DFT results

According to SevenNet-0 (machine-learned potential), monoclinic Ag2 Hg1 O1 Se2 Si1 Te1 [Cm, no. 8] has a bulk modulus of 27 GPa.
According to r²SCAN, monoclinic Bi1 Co1 Nb3 [P2₁/m, no. 11] has a bulk modulus of 140 GPa.
At the GGA-PBEsol level, trigonal Au2 Cu1 Ni3 Sn6 [P3̄1m, no. 162] shows a bulk modulus of 113 GPa.
At the MACE-MPA-0 (machine-learned potential) level, rhombohedral Fe1 Nb3 Zr2 [R3̄m, no. 166] (remark: doubtful: it relaxed to a cell whose proportions differ from the given one's by over 8%) shows a bulk modulus of 137 GPa.
According to GGA-PBEsol, Sc5RhAu4 [P4/mmm] has a bulk modulus of 123 GPa.
At the GGA-PBEsol level, tetragonal Hf1 Ni4 [I4/m, no. 87] shows a bulk modulus of 200 GPa.
At the r²SCAN level, K3H2F [P-3m1] shows a bulk modulus of 20 GPa.
At the BEEF-vdW level, monoclinic S1 Si2 [P2₁/m, no. 11] shows a bulk modulus of 30 GPa.
According to PET-OMAD-S+D3(BJ) (machine-learned potential), trigonal sulfur [P3₂21, no. 154] (remark: doubtful: it relaxed to a cell whose proportions differ from the given one's by over 8%) has a bulk modulus of 28 GPa. In the lab, S (orthorhombic, Fddd) shows a bulk modulus of 7.7 GPa.
At the MACE-MPA-0 (machine-learned potential) level, Ni2Co3Cu3Al8 [Amm2] shows a bulk modulus of 162 GPa.
According to HSE06, tetragonal zirconium germanate [I4₁/amd, no. 141] has a bulk modulus of 215 GPa. Experimentally, ZrGeO4 (I41/a) has a bulk modulus of 238 GPa (high-pressure angle-dispersive powder X-ray diffraction).
At the MEAM (force field) level, rhombohedral Co3 Fe1 Ni3 [R3m, no. 160] shows a bulk modulus of 213 GPa.
At the SevenNet-0 (machine-learned potential) level, monoclinic C1 Hf5 O2 Zr1 [Cm, no. 8] shows a bulk modulus of 165 GPa.
At the GGA-PBEsol level, orthorhombic Fe5 Hf6 Ni1 [Immm, no. 71] shows a bulk modulus of 183 GPa.
According to PET-MAD-S 1.6 (machine-learned potential), monoclinic Pb6 S5 [C2/m, no. 12] has a bulk modulus of 43 GPa.
At the PET-OMat-S (machine-learned potential) level, cubic Co1 Ru3 V4 [Im3̄m, no. 229] shows a bulk modulus of 217 GPa.
According to MACE-MPA-0 (machine-learned potential), PdFe3CuNi2 [P1] has a bulk modulus of 164 GPa.
At the GGA-PBEsol level, tetragonal Ni2 Rh1 Ta1 [P4/mmm, no. 123] shows a bulk modulus of 260 GPa.
According to r2SCAN+D3(BJ), PdPtSn2S8 [P-1] has a bulk modulus of 46 GPa.
According to vdW-DF-cx, rhombohedral strontium zinc oxide [R3̄m, no. 166] has a bulk modulus of 73 GPa.
According to HSE06+D3, rhombohedral H1 Nb1 Se2 [R3m, no. 160] has a bulk modulus of 48 GPa.
According to PET-OMat-S (machine-learned potential), Cs2Cu2SSe [Amm2] has a bulk modulus of 15 GPa.
According to SevenNet-0 (machine-learned potential), orthorhombic Mg4 Mo1 N8 W3 [Imm2, no. 44] has a bulk modulus of 248 GPa.
According to GGA-PBEsol, orthorhombic Al3 Nb1 Ti2 [Cmmm, no. 65] has a bulk modulus of 132 GPa.